PBE+D3 run on trigonal Cu2SnF6 in #162 (remark: doubtful) finished: density of states N(E) averaged over approximately EF ± 0.2 eV = 0.390 states/eV per atom, degree of spin polarisation around EF = -76.39 %
GFN1-xTB (tight binding) run on InGa3As4 in P-43m finished: atomic volume = 24.3 A^3/atom
PET-MAD-S 1.6+D3(BJ) (machine-learned potential) run on W4Se5Te3 in P3m1 (remark: without LO-TO splitting) finished: top zone-centre optical mode = 305 cm⁻¹
optB88-vdW run on n = 2 Ruddlesden–Popper Sr3Ti2O7, uniaxial [110] strain of -0.8% finished: effective mass of electrons = 0.63 m_0
PBEsol run on monoclinic ordered Hf0.5Zr0.5O2 in #4, (010) in-plane biaxial strain of +3% finished: atomic volume = 11.5 A^3/atom
HSEsol run on tetragonal NaAlTe2 in #140, uniaxial [100] strain of +4.5% finished: calculated Eg^dir = 2.013 eV
CHGNet 0.3.0 (machine-learned potential) run on cubic CaPb3 in #221 finished: atomic volume = 30.9 A^3/atom [measured: volume = 29.25 Å³/atom (diffraction)]
PBEsol run on HfPtSi in F-43m finished: hole effective mass mh* harmonically averaged over directions = 0.437 m_0, VRH shear modulus G = 71.41 GPa, Hill-averaged Young's modulus = 188.8 GPa, C11 = 248.4 GPa, C12 = 141.6 GPa
r2SCAN+rVV10 run on α-CoI2 (remark: not the ground state) finished: net spin moment = 1.00 μB per atom
HSE06 run on monoclinic Y2HfTiO7 in #8 finished: calculated energy band gap = 5.95 eV
HSEsol run on YAlN2 in P3m1, on the lattice of InAlN2 finished: calculated Eg^dir = 3.718 eV
PBEsol run on NbMoS3Se, sheet, +0.5% biaxial strain in its plane finished: calculated energy band gap = 0.00 eV